First-principles data

WSSe (space group Cm) by GFN1-xTB (tight binding) → cell volume per atom 17.8 Å^3/atom
NbSiC₂ (space group P6₃mc) by GGA-PBEsol → cell volume per atom 12.1 Å^3/atom
WSiC₂ (space group P6₃mc) by GGA-PBE → cell volume per atom 11.8 Å^3/atom
PdPt (space group P4/mmm), 3/3 superlattice by PET-OMat-S (machine-learned potential) → cell volume per atom 15.4 Å^3/atom
Hg2MgZnS4 (space group P3m1), 2 + 2 superlattice by PET-OMat-S (machine-learned potential) → cell volume per atom 24.2 Å^3/atom
In₄AsPSb₂ (space group P222), 3/3 superlattice by GGA-PBEsol → cell volume per atom 30.6 Å^3/atom
WMoSe2S2 (space group P3m1), 4 + 4 superlattice by PBE+D3(BJ) → cell volume per atom 18.5 Å^3/atom
rock-salt ZrN (space group Fm-3m) by GGA-PBEsol → cell volume per atom 11.8 Å^3/atom; vs experiment: volume 11.99 Å³/atom (diffraction)
InGa₃As₂P₂ (space group Pm), 2/2 superlattice by GGA-PBEsol → cell volume per atom 22.6 Å^3/atom
SnGeS₂Se₂ (space group P3m1), 1/1 superlattice by LDA → cell volume per atom 21.3 Å^3/atom
Nb₂CN (space group P6̄m2), 2/2 superlattice by r²SCAN → cell volume per atom 11.2 Å^3/atom
ordered Hg₀.₅Zn₀.₅Te (space group P3m1) by Stillinger-Weber (force field) → cell volume per atom 30.9 Å^3/atom
OsAsP (space group P2₁2₁2), 2/2 superlattice by PET-OMat-S (machine-learned potential) → cell volume per atom 16.2 Å^3/atom
CsAuO (space group Cmcm) by GGA-PBE → cell volume per atom 32.9 Å^3/atom; vs experiment: CsAuO (I4/mmm): volume 26.54 Å³/atom (diffraction)
ordered Na₀.₅Li₀.₅Se (space group P3m1) by PET-OMAD-S (machine-learned potential) → cell volume per atom 21.9 Å^3/atom
CdZnSSe (space group P3m1) by r²SCAN → cell volume per atom 24.1 Å^3/atom